PET-OMat-S (machine-learned potential) predicts that MnPd3Ni4 (I4/mmm) has a G_VRH of 71.74 GPa, an aggregate Young's modulus Y (VRH) of 187.0 GPa, a single-crystal elastic constant C11 of 225.9 GPa, a single-crystal elastic constant C12 of 130.1 GPa, a single-crystal elastic constant C13 of 130.4 GPa and a single-crystal elastic constant C33 of 196.2 GPa.

BLYP gives ordered Ba0.5Sr1.5Ca2Bi2S (Amm2) (remark: doubtful: it includes the strain energy of another functional's geometry) an E_f of -1.35 eV/atom.

r²SCAN gives NbCo3 (I4/mmm) a DOS near EF (about ±0.2 eV) of 0.931 states/eV per atom, an average electron speed at the Fermi level of 3.032 10⁵ m/s, a spin polarisation in the vicinity of the Fermi level of -64.23 % and a maximum local spin moment of 1.279 μB.

r²SCAN predicts that Rb2CoF6 (Fm-3m) has a V/N of 17.0 Å³/atom. When Rb2CoF6 (Fm-3m) is measured, the volume is 16.82 Å³/atom (diffraction).